Formula, Symmetry, System, experimental value, Method, Remark, Result
HfGe3O8, Immm, -, -, hybrid DFT (HSE06), -, calculated VBM–CBM gap 3.09 eV
Li5ZrP3, #15, -, -, HSEsol, -, calculated min. direct gap 1.534 eV
PtNi3Si4, #146, biaxially strained by -1.5% in the (0001) plane, -, PET-OMat-S (machine-learned potential), -, mean atomic volume 12.2 Å^3/atom
GeSi2N4, Imma, -, -, DFT (r2SCAN), -, lowest optical phonon frequency at Γ (imaginary shown as negative) 180.5 cm^-1
MoGeSi, #63, biaxially strained by -2% in the (010) plane, -, PET-MAD-S 1.6 (machine-learned potential), -, E_strain 15.14 meV per atom; half-trace of the in-plane stress tensor (compression negative) -8.603 GPa
TiCrN2, #166, -, -, MACE-MPA-0 (machine-learned potential), -, mean atomic volume 8.9 Å^3/atom
HfNi6Ge3Si3, #187, -, -, DFT-PBE, -, calculated VBM–CBM gap 0.00 eV
InGaAl2Sb4, P-4m2, -, -, PET-OMAD-S+D3(BJ) (machine-learned potential), -, elastic stiffness coefficient c44 33.24 GPa
DyTaO4, #13, -1% [010] uniaxial strain, unstrained DyTaO4 (P2/c): volume 12.36 Å³/atom (diffraction), CHGNet 0.3.0 (machine-learned potential), not the ground state, mean atomic volume 12.5 Å^3/atom
WPb2, #180, at p = 1 GPa, -, DFT-PBE, -, DOS within ~0.2 eV of EF 0.683 states/eV per atom
Sn2SeTe, Amm2, -1.5% biaxial strain in the (001) plane, -, DFT (LDA), -, mean atomic volume 27.1 Å^3/atom
AuIn4, #68, biaxially strained by +0.75% in the (001) plane, -, DFT-PBE, -, DOS within ~0.2 eV of EF 0.405 states/eV per atom; E_strain 0.697 meV per atom; half-trace of the in-plane stress tensor (compression negative) 0.460 GPa